monoclinic KAsSe2 in #9 / HSE06+D3 / lattice parameter a 7.594 Å / cell parameter along the b axis 10.192 Å / lattice constant c 12.466 Å / β 108.94 deg
orthorhombic silicon diselenide in #72 / r2SCAN+rVV10 / lattice parameter a 5.999 Å / cell parameter along the b axis 9.570 Å / lattice constant c 5.849 Å; vs experiment: a = 5.998, b = 9.669, c = 5.851 Å (diffraction, on the paper's own axes)
hexagonal GdRu2 in #194 / HSEsol / lattice parameter a 5.176 Å / lattice constant c 8.960 Å; vs experiment: a = 5.271, c = 8.904 Å (MgZn2 type)
orthorhombic BaLa2In2S7 in #55 / optB88-vdW / lattice parameter a 11.651 Å / cell parameter along the b axis 12.477 Å / lattice constant c 4.085 Å
cubic ScNi in #221 / HSEsol / lattice parameter a 3.120 Å; vs experiment: a = 3.171 Å (CsCl type)
KOH in P21/c / r2SCAN / lattice parameter a 5.612 Å / cell parameter along the b axis 3.974 Å / lattice constant c 7.856 Å / β 110.87 deg; vs experiment: a = 5.947 Å (77 K, neutron powder diffraction, on the paper's own axes)
monoclinic Pb7Bi4Se13 in #12 / PBE / lattice parameter a 14.297 Å / cell parameter along the b axis 4.283 Å / lattice constant c 24.034 Å / β 96.69 deg; vs experiment: a = 13.991, b = 4.262, c = 23.432 Å (300 K, on the paper's own axes)
hexagonal Ti3AlC2 (titanium aluminum carbide 312) in #194 / MS2 / lattice parameter a 3.067 Å / lattice constant c 18.583 Å; vs experiment: a = 3.075 Å (312 MAX phase)
rutile chromium dioxide / LAK / lattice parameter a 4.441 Å / lattice constant c 2.948 Å; vs experiment: a = 4.422, c = 2.918 Å (rutile, single crystal, 298 K, X-ray diffraction)
tremolite (Ca2Mg5Si8O22(OH)2) / PBE0 / lattice parameter a 9.901 Å / cell parameter along the b axis 18.061 Å / lattice constant c 5.288 Å / β 104.44 deg
orthoferrite TbFeO3 / r2SCAN+D3 / lattice parameter a 5.598 Å / cell parameter along the b axis 7.586 Å / lattice constant c 5.266 Å; vs experiment: a = 5.598, b = 7.642, c = 5.329 Å (powder XRD, on the paper's own axes)
titanite-type CaSi2O5 in C2/c / RPBE / lattice parameter a 6.520 Å / cell parameter along the b axis 8.524 Å / lattice constant c 6.697 Å / β 113.85 deg; vs experiment: a = 6.342 Å (single crystal, single-crystal X-ray diffraction at room pressure, on the paper's own axes)
orthorhombic Rb3Ti3O(PO4)3(P2O7) in #29 / HSE06+D3 / lattice parameter a 18.168 Å / cell parameter along the b axis 6.277 Å / lattice constant c 14.697 Å; vs experiment: a = 18.297, b = 6.304, c = 14.794 Å (orthorhombic, single crystal, 296.15 K, single-crystal XRD, on the paper's own axes)
Li2ZnSnSe4 in Pc / revPBE+D3 / lattice parameter a 6.635 Å / cell parameter along the b axis 6.961 Å / lattice constant c 10.509 Å / β 129.04 deg; vs experiment: a = 6.685, b = 7.03 Å (single crystal, 296 K, single-crystal X-ray diffraction, on the paper's own axes)
orthorhombic LaInO3 in Pnma / RPBE / lattice parameter a 6.050 Å / cell parameter along the b axis 8.450 Å / lattice constant c 5.815 Å; vs experiment: a = 5.941, b = 8.219, c = 5.725 Å (orthorhombic perovskite, single crystal, Pnma setting, on the paper's own axes)
ErAu in Pm-3m / r2SCAN+D4 / lattice parameter a 3.525 Å; vs experiment: a = 3.535 Å (diffraction)